Calculated properties

Fe2 Ir1 O9 Sr3 [P-3m1] was studied in r²SCAN+U, where its maximum spin moment within an atomic sphere equals 3.82 μ_B.
Within r2SCAN, N1 Sn1 V3 [Cmcm] is found to have a maximum spin moment within an atomic sphere of 1.01 μ_B.
Within r²SCAN+U, SrCr2(SeO3)4 [P2/m] is found to have a maximum spin moment within an atomic sphere of 2.43 μ_B.
Within r2SCAN, Fe1 Sn1 Zr1 [P-62m] is found to have a maximum spin moment within an atomic sphere of 2.31 μ_B.
Within r²SCAN+rVV10, Ag2 Br6 Re1 [R-3] is found to have a maximum spin moment within an atomic sphere of 1.93 μ_B.
Fe4 Hf5 Ir1 [P4/mmm] was studied in r2SCAN, where its maximum spin moment within an atomic sphere equals 1.23 μ_B.
As1 Cr2 S6 Tl2 [C2/m] was studied in r2SCAN, where its maximum spin moment within an atomic sphere equals 2.65 μ_B.
Within r²SCAN+U, Ca2MnWO6 [P21/c] is found to have a maximum spin moment within an atomic sphere of 4.20 μ_B and a total energy of the lowest non-AM ordering minus that of the lowest AM ordering of -2.1 meV per magnetic atom. In the lab, Ca2MnWO6 (P21/c) shows an ordered moment of 4.91 μB (for Mn, 1.9 K, neutron powder diffraction).
O4 Sr2 Tc1 [I4/mmm] was studied in r2SCAN, where its maximum spin moment within an atomic sphere equals 1.47 μ_B.
Within r²SCAN+rVV10, CsCrP2Se4S3 [C2] is found to have a maximum spin moment within an atomic sphere of 2.77 μ_B.
Zr6FeCo [Amm2] was studied in r2SCAN, where its maximum spin moment within an atomic sphere equals 1.71 μ_B.
ordered ScIn0.8Al0.2 [P4/mmm] was studied in r2SCAN, where its maximum spin moment within an atomic sphere equals 0.41 μ_B.
C1 Mn3 P1 [Cmcm] was studied in r2SCAN, where its maximum spin moment within an atomic sphere equals 2.58 μ_B and its total energy of the lowest non-AM ordering minus that of the lowest AM ordering equals -77 meV per magnetic atom.
La4GaGe3 [Pmm2] was studied in r2SCAN, where its maximum spin moment within an atomic sphere equals 0.18 μ_B.
In1 Mn1 S7 Y3 [P63] was studied in r2SCAN, where its maximum spin moment within an atomic sphere equals 4.21 μ_B, its mean spin splitting ⟨ΔE_s⟩ of the filled bands (topmost 1 eV) equals 0.012 eV, its mean spin-splitting energy over the first 1 eV of the unoccupied bands equals 0.021 eV and its total energy of the lowest non-AM ordering minus that of the lowest AM ordering equals 0.0 meV per magnetic atom.
Nb1 Np1 O6 Rb1 [Imma] was studied in r²SCAN+U, where its maximum spin moment within an atomic sphere equals 1.05 μ_B and its total energy of the lowest non-AM ordering minus that of the lowest AM ordering equals -1.4 meV per magnetic atom.
Within r²SCAN+U, Ca5 Fe1 O6 [C2/m] is found to have a maximum spin moment within an atomic sphere of 3.50 μ_B.
Cu1 Ni6 V1 [P-6m2] was studied in r2SCAN, where its maximum spin moment within an atomic sphere equals 0.28 μ_B.
F6 Hg1 Rh1 [R-3] was studied in r2SCAN, where its maximum spin moment within an atomic sphere equals 0.58 μ_B.
Within r²SCAN+U, Tl2CuF4 [I4/mmm] is found to have a maximum spin moment within an atomic sphere of 0.79 μ_B.
Ca1 Cu3 O4 [Pm-3n] was studied in r2SCAN, where its maximum spin moment within an atomic sphere equals 0.52 μ_B and its total energy of the lowest non-AM ordering minus that of the lowest AM ordering equals -19 meV per magnetic atom.
Within r²SCAN+U, FeTaMoO6 [P42nm] is found to have a maximum spin moment within an atomic sphere of 3.39 μ_B and a total energy of the lowest non-AM ordering minus that of the lowest AM ordering of -12 meV per magnetic atom.
YFe5P3 [Pnma] was studied in r2SCAN, where its maximum spin moment within an atomic sphere equals 2.91 μ_B, its mean spin splitting ⟨ΔE_s⟩ of the filled bands (topmost 1 eV) equals 0.019 eV, its mean spin-splitting energy over the first 1 eV of the unoccupied bands equals 0.012 eV, its maximum spin polarisation of the current equals 6 % and its total energy of the lowest non-AM ordering minus that of the lowest AM ordering equals 11 meV per magnetic atom.
Within r2SCAN, Bi2 N1 Ti6 [P-3m1] is found to have a maximum spin moment within an atomic sphere of 0.24 μ_B.